{"formula": "LaAg5", "sg": "P6/mmm", "xc": "optB88-vdW", "volume [Å³/atom]": 22}
{"formula": "BaZnTe2O7", "sg": "Ama2", "case": "biaxial ε∥ = -2%, (001) plane", "xc": "DFT (PBEsol)", "volume [Å³/atom]": 14, "lab value": "unstrained BaZnTe2O7 (Ama2): volume 14.12 Å³/atom (296 K, diffraction)"}
{"formula": "Ru", "case": "+3% strain applied along the [11-20] axis", "xc": "rSCAN", "calculated band gap [eV]": 0.0, "lab value": "unstrained Ru (hexagonal, P63/mmc): band gap 0 eV (a metal, no gap)"}
{"formula": "Au4SnSb", "sg": "P4mm", "xc": "rMS-RPBEl", "density of states within about 0.4 eV of the Fermi level [states/eV per atom]": 0.323}
{"formula": "SrPd2In", "sg": "R-3m", "xc": "hybrid DFT (HSE06)", "density of states within about 0.2 eV of the Fermi level [states/eV per atom]": 0.399, "mean Fermi velocity [10⁵ m/s]": 7.886}
{"formula": "BaAlZn2", "sg": "Fm-3m", "xc": "hybrid DFT (HSE06)", "remark": "doubtful: it includes the strain energy of another functional's geometry", "energy of formation [eV/atom]": 0.0}
{"formula": "TaW2Ru2", "sg": "I4/mmm", "xc": "DFT (PBEsol)", "bulk modulus [GPa]": 267}
{"formula": "Ca4AsSeSCl", "sg": "I-4m2", "xc": "DFT (r2SCAN)", "volume [Å³/atom]": 25}
{"formula": "Ta4CuAu2", "sg": "Cmmm", "xc": "PET-OMat-S (machine-learned potential)", "shear modulus (Hill average) [GPa]": 76.00, "Young's modulus (Hill average) [GPa]": 201.4, "Poisson's ratio (Hill average)": 0.325, "longitudinal speed of sound in a polycrystal [km/s]": 4.226, "transverse speed of sound in a polycrystal [km/s]": 2.150, "elastic Debye temperature [K]": 278.8}
{"formula": "Sn2SiGeO8", "sg": "I-4m2", "xc": "rVV10", "energy of formation [eV/atom]": -1.9}
{"formula": "PbAsO2I", "sg": "Cmcm", "xc": "DFT (r2SCAN)", "energy of formation [eV/atom]": -1.1}
{"formula": "Nb3ReS8", "sg": "R3m", "xc": "GFN1-xTB (tight binding)", "remark": "doubtful: it relaxed to a cell whose proportions differ from the given one's by over 8%", "bulk modulus [GPa]": 68}
{"formula": "YGe3", "sg": "Cmcm", "xc": "DFT (r2SCAN)", "lattice constant a [Å]": 4.022, "lattice constant b [Å]": 21.11, "lattice constant c [Å]": 3.896, "density [g/cm³]": 6.160, "mean distance to the nearest neighbour [Å]": 2.606, "shortest distance from Y to its first shell of neighbours [Å]": 2.966}
{"formula": "In4PbGe3Te4", "sg": "Cm", "xc": "rVV10", "bulk modulus [GPa]": 28}
{"formula": "Al2GaB6", "sg": "R-3m", "xc": "hybrid DFT (HSE06)", "density of states within about 0.4 eV of the Fermi level [states/eV per atom]": 0.112, "shear modulus (Hill average) [GPa]": 106.6, "Young's modulus (Hill average) [GPa]": 267.6, "highest zone-centre vibration of the computed cell [cm⁻¹]": 976.4, "energy of mixing from AlB2 and GaB2 in the P6/mmm structure [meV/atom]": 14.65, "Poisson's ratio (Hill average)": 0.255}
{"formula": "MgSiSb2", "sg": "Pna21", "xc": "optB88-vdW", "energy of formation [eV/atom]": -0.1}
{"formula": "Nb3VAu4", "sg": "I4/mmm", "xc": "PBEsol+SOC", "net moment [μB/atom]": 0.1}
{"formula": "YScCu2Ga2", "sg": "P-3m1", "case": "at 9 GPa", "xc": "hybrid DFT (HSE06)", "calculated band gap [eV]": 0.0}
{"formula": "V3Cu", "sg": "Cmmm", "xc": "hybrid DFT (HSE06)", "calculated band gap [eV]": 0.0}
{"formula": "Pb7Sn3", "sg": "C2/m", "case": "-1% biaxial strain in the (001) plane", "xc": "PET-OMAD-S (machine-learned potential)", "volume [Å³/atom]": 29}
{"formula": "ZnHgTi2O6", "sg": "R3", "xc": "LDA (VWN)", "remark": "doubtful: it includes the strain energy of another functional's geometry", "energy of mixing from ZnTiO3 and HgTiO3 in the R-3 structure [meV/atom]": 16.05}
{"formula": "In3Ga2Al2As7", "sg": "R3m", "xc": "DFT-LDA", "remark": "doubtful: it includes the strain energy of another functional's geometry", "energy of formation [eV/atom]": -0.3}
{"formula": "TiAu2", "sg": "I4/mmm", "case": "+2.4% (100) biaxial strain, out-of-plane dimension fixed", "xc": "DFT (r2SCAN)", "mean distance to the nearest neighbour [Å]": 2.848, "shortest distance from Au to its first shell of neighbours [Å]": 2.848, "longest distance from Au to its first shell of neighbours [Å]": 2.957}
{"formula": "Cd8S3SeTe4", "sg": "P3m1", "xc": "DFT (r2SCAN)", "mean electron mass [m_e]": 0.11}
{"formula": "BaAu2", "sg": "P6/mmm", "xc": "MACE-MPA-0 (machine-learned potential)", "remark": "without LO-TO splitting", "top optical phonon [cm-1]": 100}
{"formula": "KNaMg2As2", "sg": "P4mm", "xc": "DFT (PBEsol)", "remark": "doubtful", "static permittivity": 16}
{"formula": "GaAl2P2As", "sg": "P3m1", "case": "+2% strain applied along the [11-20] axis", "xc": "AK13", "calculated band gap [eV]": 2.3}
{"formula": "In4BiSb3", "sg": "I4mm", "xc": "r2SCAN+D4", "calculated band gap [eV]": 0.0}
{"formula": "NbO", "sg": "Pm-3m", "case": "at 7.5 gigapascals", "xc": "DFT (PBEsol)", "phonon-limited resistivity at 300 K [μΩ cm]": 13, "lab value": "NbO (Pm-3m) at ambient pressure: resistivity 21 μΩ cm (295 K)"}
{"formula": "Na3TaSeS3", "sg": "Cm", "xc": "HISS", "energy of mixing from Na3TaS4 and Na3TaSe4 in the I-42m structure [meV/atom]": 0.150}
{"formula": "AlGaNP", "sg": "P1", "case": "+1.5% strain applied along the [100] axis", "xc": "DFT (r2SCAN)", "volume [Å³/atom]": 15}
{"formula": "AgAlTe2", "sg": "I-42d", "xc": "DFT (PBEsol)", "volume [Å³/atom]": 30, "lab value": "volume 29.31 Å³/atom (diffraction)"}